First-principles data

We ran LDA (VWN) on hexagonal YNbSe2Te2 (space group P-6m2) (P = 2 GPa) and found that its calculated band gap is 0.00 eV.

When rhombohedral In4C2Ge (space group R3m) is calculated with SCAN, the calculated band gap is 0.00 eV.

When hexagonal ordered W0.5Mo0.5S2 (space group P-6m2) is calculated with GFN1-xTB (tight binding) (remark: doubtful: it relaxed to a cell whose proportions differ from the given one's by over 8%), the calculated band gap is 0.93 eV. As measured, W0.5Mo0.5S2 (alloy, P63/mmc) has a band gap of 1.4 eV (photoluminescence at ambient conditions).

We ran HSE on TlPbI3 (space group Pm-3m) and found that its calculated band gap is 2.00 eV. Measurements on TlPbI3 (perovskite-like) find a band gap of 2.3 eV.